{"formula": "monoclinic magnesium tungsten oxide MgW₅O₁₆", "sg": "Pc", "xc": "r2SCAN+U", "calculated minimum vertical gap between the valence and conduction bands [eV]": 0.95}
{"formula": "trigonal WBSe₃", "sg": "P3̄m1", "xc": "HSE06 hybrid DFT", "calculated minimum vertical gap between the valence and conduction bands [eV]": 2.09, "calculated band gap in the presence of spin-orbit coupling [eV]": 1.58}
{"formula": "tetragonal SrZnPF", "sg": "P4/nmm", "xc": "HSE06 hybrid DFT", "calculated minimum vertical gap between the valence and conduction bands [eV]": 1.71, "calculated band gap in the presence of spin-orbit coupling [eV]": 1.68}
{"formula": "orthorhombic Li₂BiSbO₆", "sg": "Pnn2", "xc": "HSE06 hybrid DFT", "calculated minimum vertical gap between the valence and conduction bands [eV]": 2.91}
{"formula": "skippenite (Bi2TeSe2)", "sg": "R-3m", "observed": "Bi2TeSe2 (alloy, R-3m): band gap 0.25 eV (ARPES at 10-80 K)", "xc": "r2SCAN meta-GGA", "calculated minimum vertical gap between the valence and conduction bands [eV]": 1.18}
{"formula": "triclinic LiMgScTeO₆", "sg": "P1", "xc": "HSE06 hybrid DFT", "calculated minimum vertical gap between the valence and conduction bands [eV]": 5.47}
{"formula": "CdHfO3", "sg": "R-3", "xc": "HSE06 hybrid DFT", "calculated minimum vertical gap between the valence and conduction bands [eV]": 4.75}
{"formula": "hexagonal beryllium niobium nitride Be₄Nb₄N₇", "sg": "P6₃/m", "xc": "HSE06 hybrid DFT", "calculated minimum vertical gap between the valence and conduction bands [eV]": 0.68, "calculated band gap in the presence of spin-orbit coupling [eV]": 0.67}
{"formula": "trigonal Ga₂Al₂Si₁₁C₁₁O₆", "sg": "P3m1", "xc": "HSE06 hybrid DFT", "calculated minimum vertical gap between the valence and conduction bands [eV]": 2.79, "calculated band gap in the presence of spin-orbit coupling [eV]": 2.42}
{"formula": "triclinic Ag₂CuPO₄", "sg": "P1", "xc": "HSE06 hybrid DFT", "calculated minimum vertical gap between the valence and conduction bands [eV]": 2.22, "calculated band gap in the presence of spin-orbit coupling [eV]": 1.60}
{"formula": "monoclinic hafnium tin oxide HfSnO₄", "sg": "P2/m", "xc": "HSE06 hybrid DFT", "calculated minimum vertical gap between the valence and conduction bands [eV]": 3.30, "calculated band gap in the presence of spin-orbit coupling [eV]": 3.30}
{"formula": "rhombohedral Tl₃TeO₃F₃", "sg": "R3m", "xc": "HSE06 hybrid DFT", "calculated minimum vertical gap between the valence and conduction bands [eV]": 4.15, "calculated band gap in the presence of spin-orbit coupling [eV]": 3.97}
{"formula": "hexagonal lithium magnesium telluride Li₆MgTe₄", "sg": "P6₃mc", "xc": "r2SCAN meta-GGA", "calculated minimum vertical gap between the valence and conduction bands [eV]": 2.99}
{"formula": "triclinic Cs₁₂Zn₅GeSe₁₂", "sg": "P1", "xc": "HSE06 hybrid DFT", "calculated minimum vertical gap between the valence and conduction bands [eV]": 2.88, "calculated band gap in the presence of spin-orbit coupling [eV]": 2.83}
{"formula": "monoclinic Rb₃(SH)₂(SeH)", "sg": "P2₁/m", "xc": "HSE06 hybrid DFT", "calculated minimum vertical gap between the valence and conduction bands [eV]": 4.00, "calculated band gap in the presence of spin-orbit coupling [eV]": 3.94}
{"formula": "hexagonal yttrium tantalum sulfide Y₃TaS₇", "sg": "P6₃mc", "xc": "r2SCAN meta-GGA", "calculated minimum vertical gap between the valence and conduction bands [eV]": 2.03}
{"formula": "monoclinic Hg₂CdTeS₂", "sg": "Cc", "xc": "HSE06 hybrid DFT", "calculated minimum vertical gap between the valence and conduction bands [eV]": 0.62, "calculated band gap in the presence of spin-orbit coupling [eV]": 0.52}
{"formula": "cubic Ba₂CdSeO₆", "sg": "Fm3̄m", "xc": "HSE06 hybrid DFT", "calculated minimum vertical gap between the valence and conduction bands [eV]": 1.80, "calculated band gap in the presence of spin-orbit coupling [eV]": 1.80, "mass per unit volume [g/cc]": 6.88, "energy relative to the most stable decomposition products [meV atom⁻¹]": 66}
{"formula": "tetragonal Sr₄GeSe₂", "sg": "I4̄2d", "xc": "HSE06 hybrid DFT", "calculated minimum vertical gap between the valence and conduction bands [eV]": 1.32, "calculated band gap in the presence of spin-orbit coupling [eV]": 1.28}
{"formula": "orthorhombic KGe₃P₃", "sg": "Pbam", "xc": "HSE06 hybrid DFT", "calculated minimum vertical gap between the valence and conduction bands [eV]": 2.08}
{"formula": "rhombohedral hafnium tantalum nitride HfTaN₃", "sg": "R3c", "xc": "HSE06 hybrid DFT", "calculated minimum vertical gap between the valence and conduction bands [eV]": 2.78}
{"formula": "CaReB4", "sg": "Pbam", "xc": "r2SCAN meta-GGA", "calculated minimum vertical gap between the valence and conduction bands [eV]": 0.59}
{"formula": "triclinic manganese aluminum oxide MnAlO₃", "sg": "P1̄", "xc": "r2SCAN+U", "calculated minimum vertical gap between the valence and conduction bands [eV]": 1.96}
{"formula": "cubic intermetallic HfAuIn", "sg": "F4̄3m", "xc": "DFT (PBEsol)", "calculated minimum vertical gap between the valence and conduction bands [eV]": 0.76}
{"formula": "Fe2W2MoO12", "sg": "P-1", "xc": "r2SCAN+U", "calculated minimum vertical gap between the valence and conduction bands [eV]": 3.02}
{"formula": "monoclinic copper vanadium molybdenum oxide CuVMoO₆", "sg": "C2/m", "xc": "r2SCAN+U+rVV10", "calculated minimum vertical gap between the valence and conduction bands [eV]": 0.59}
{"formula": "Hf3N4", "sg": "C2/m", "observed": "Hf3N4 (I-43d): band gap 2.05 eV (soft X-ray absorption and emission spectroscopy)", "xc": "HSE06 hybrid DFT", "calculated minimum vertical gap between the valence and conduction bands [eV]": 1.93, "calculated band gap in the presence of spin-orbit coupling [eV]": 1.89}
{"formula": "tetragonal Ba₃Sc₂O₅F₂", "sg": "I4/mmm", "xc": "HSE06 hybrid DFT", "calculated minimum vertical gap between the valence and conduction bands [eV]": 5.79, "calculated band gap in the presence of spin-orbit coupling [eV]": 5.56, "mass per unit volume [g/cc]": 5.39, "energy relative to the most stable decomposition products [meV atom⁻¹]": -8}
{"formula": "rhombohedral scandium hafnium oxide Sc₄Hf₃O₁₂", "sg": "R3", "xc": "HSE06 hybrid DFT", "calculated minimum vertical gap between the valence and conduction bands [eV]": 6.10, "mass per unit volume [g/cc]": 6.89, "energy relative to the most stable decomposition products [meV atom⁻¹]": 16}
{"formula": "monoclinic ordered MgSn₀.₅Ge₀.₅P₂", "sg": "Pc", "xc": "HSE06 hybrid DFT", "calculated minimum vertical gap between the valence and conduction bands [eV]": 2.40, "calculated band gap in the presence of spin-orbit coupling [eV]": 2.14}
{"formula": "RbNaGe2O5", "sg": "P21", "xc": "HSE06 hybrid DFT", "calculated minimum vertical gap between the valence and conduction bands [eV]": 4.92, "calculated band gap in the presence of spin-orbit coupling [eV]": 4.92, "mass per unit volume [g/cc]": 3.68, "energy relative to the most stable decomposition products [meV atom⁻¹]": 11}
{"formula": "monoclinic cerium zirconium oxide Ce₂ZrO₆", "sg": "C2/c", "xc": "HSE06 hybrid DFT", "calculated minimum vertical gap between the valence and conduction bands [eV]": 3.59}